monoclinic Au3LaGe (#8)
functional: DFT-PBEsol
volume: 20.9 Å³/atom

SbPO2F6 (P-1)
functional: r2SCAN+D3(BJ)
lattice constant a: 5.463 Å
lattice constant b: 7.216 Å
lattice constant c: 7.281 Å
density: 3.563 g/cm³
mean distance to the nearest neighbour: 1.687 Å

orthorhombic Au2AgPSe4 (#23), at 1.5 gigapascals
functional: DFT-HSE06
lowest optical phonon at the zone centre (negative if imaginary): -36.51 cm⁻¹

monoclinic RuLu2LiO6 (#14)
functional: DFT-PBEsol
largest spin moment on one atom: 1.617 μB

orthorhombic RbO2Cl (#63), under biaxial strain of +0.5% in the (001) plane
functional: DFT-r2SCAN
longest distance from O to its first shell of neighbours: 1.573 Å
strain normal to the (001) plane: -0.418 %

cubic In3HfN4 (#221), under biaxial strain of +0.8% in the (110) plane
functional: DFT-HSE06
remark: without LO-TO splitting
highest zone-center phonon: 494 cm-1

trigonal MoTaS3Te (#156)
functional: optB86b-vdW
density of states within about 0.2 eV of the Fermi level: 0.859 states/eV per atom
largest spin moment on one atom: 0.000 μB

Mo4N3 (R-3m)
functional: DFT-PBEsol
remark: without LO-TO splitting
highest zone-center phonon: 650 cm-1

Rb2CaMgAs2 (P-4m2)
functional: DFT-PBEsol
volume: 30.9 Å³/atom

WZ indium arsenide
functional: PET-OMAD-S (machine-learned potential)
mean lattice thermal conductivity at 300 K: 18.41 W/(m K)
lattice thermal conductivity across the c axis at 300 K: 17.61 W/(m K)
lattice thermal conductivity along the c axis at 300 K: 20.00 W/(m K)
mean lattice thermal conductivity at 300 K with a single isotope of each element: 18.43 W/(m K)
experiment: InAs (P63mc): thermal conductivity = 14 W/(m K) (nanostructure, 70 nm, along c, 295 K, 3-omega on suspended single nanowires)

cubic LiK2Sb (#216)
functional: DFT-PBEsol
remark: doubtful; without LO-TO splitting
highest zone-center phonon: 205 cm-1

tetragonal MgSrO2 (#129), lattice fixed to that of BaMgO2
functional: DFT-HSE06
mean distance to the nearest neighbour: 2.171 Å
mean distance from the Sr site to its 14 nearest neighbours: 3.105 Å

cubic MnZrBa2O6 (#225)
functional: DFT-PBEsol
remark: not the ground state
largest spin moment on one atom: 2.479 μB

tetragonal In3PAs2 (#119)
functional: DFT-PBEsol
volume: 27.2 Å³/atom

Be2CdZnTe4 (I-4)
functional: PET-OMAD-S (machine-learned potential)
lowest optical phonon at the zone centre (negative if imaginary): 56.34 cm⁻¹
mean lattice thermal conductivity at 300 K: 9.322 W/(m K)
lattice thermal conductivity across the c axis at 300 K: 9.936 W/(m K)
lattice thermal conductivity along the c axis at 300 K: 8.094 W/(m K)
mean lattice thermal conductivity at 300 K with a single isotope of each element: 9.680 W/(m K)

Zr3N2 (R-3m), at 4.5 GPa
functional: DFT-HSE06
volume: 14.1 Å³/atom

cubic ZnPtZr6 (#200)
functional: MACE-MPA-0 (machine-learned potential)
remark: without LO-TO splitting
highest zone-center phonon: 162 cm-1

cubic HfPb6O8 (#225)
functional: DFT-PBEsol
bulk modulus: 95 GPa

tetragonal Y2SiTe (#141)
functional: MACE-MPA-0 (machine-learned potential)
elastic constant C44: 25.69 GPa
Poisson's ratio (Hill average): 0.231
longitudinal speed of sound in a polycrystal: 4.654 km/s
transverse speed of sound in a polycrystal: 2.754 km/s
elastic Debye temperature: 300.5 K

hexagonal AlTa4C2As (#187)
functional: SOGGA
density of states within about 0.2 eV of the Fermi level: 0.344 states/eV per atom

tetragonal CuTiZr2 (#123), under biaxial strain of +3% in the (100) plane
functional: DFT-PBEsol
lowest optical phonon at the zone centre (negative if imaginary): 105.7 cm⁻¹

hexagonal Ga5AuZr3 (#189)
functional: PET-OMat-S (machine-learned potential)
remark: without LO-TO splitting
highest zone-center phonon: 218 cm-1

Mo2Ag2Cu (I4mm), +1.6% uniaxial strain along [001]
functional: DFT-r2SCAN
density of states within about 0.2 eV of the Fermi level: 0.674 states/eV per atom
energy relative to the unstrained cell: 1.321 meV/atom
uniaxial stress, positive in tension: 1.816 GPa

monoclinic Zn2SrCs2SeS3 (#8)
functional: DFT-HSE06
computed band gap: 3.31 eV